Simulation summary

HSE06 gives Cs9Ag3Sb2I6 (R-3m) a calculated E_g of 2.06 eV. HSE06 predicts that SiC (P-6m2) has a calculated E_g of 1.28 eV. When SiC (3C) is measured, the band gap is 2.3 eV (indirect; same value listed for 0 K and room temperature). HSE06 predicts that tetragonal NaTaO3 (P4/mbm) has a calculated E_g of 3.81 eV. In experiments on NaTaO3 (orthorhombic, Pnma), the band gap is 4.1 eV (direct). HSE06 predicts that CdIn2Zr2S8 (Imm2) has a calculated E_g of 2.11 eV. HSE06 predicts that Na2Pt(OH)6 (P-3) has a calculated E_g of 4.48 eV. HSE06 with spin-orbit coupling predicts that Rb2CuSb (Cmcm) has a calculated E_g of 1.73 eV. HSE06 gives Na2ScIO6 (R-3) a calculated E_g of 4.29 eV. HSE06 predicts that NaAgAuTaO4 (P2/c) has a calculated E_g of 2.76 eV. HSE06 gives LuGaO3 (R-3) a calculated E_g of 5.62 eV. DD-r2SCANH with spin-orbit coupling predicts that Cs2ZrSnTe4 (Pbcm) has a calculated E_g of 1.32 eV. HSE06 gives Cu2MoO4 (P4/nbm) a calculated E_g of 3.29 eV. r2SCANh predicts that SrMg5Zn12N12 (P-31m) has a calculated E_g of 1.29 eV. DD-r2SCANH with spin-orbit coupling gives ZnBe3Te4 (I-42m) a calculated E_g of 2.74 eV. HSE06 gives SiBAsO6 (P1) a calculated E_g of 6.23 eV. HSE06 gives Li4Mg2GeSi3Te4S8 (P1) a calculated E_g of 2.18 eV. HSE06 gives NaAg3Ge2O6 (C2/m) a calculated E_g of 1.79 eV. HSE06 predicts that RaSe3S4 (P3) has a calculated E_g of 2.12 eV. DD-r2SCANH gives Li2Cr2O7 (C2/c) a calculated E_g of 5.28 eV. r²SCAN predicts that TiCuGe (I4/mmm) has a calculated E_g of 0.00 eV. r2SCAN+rVV10 gives NdSI (Pca21) (remark: 4f levels left out) a calculated E_g of 2.32 eV. HSE06 gives Bi4O7 (P-1) a calculated E_g of 2.40 eV. In experiments on Bi4O7 (P-1), the band gap is 1.89 eV (optical gap quoted from earlier work). DD-RSH-CAM predicts that CO2 (Cmce) has a calculated E_g of 12.16 eV. HSE06 gives ScNiAs (Pnma) a calculated E_g of 0.00 eV. r2SCAN+rVV10 gives Al4Sb3As (P63mc) a calculated E_g of 1.25 eV.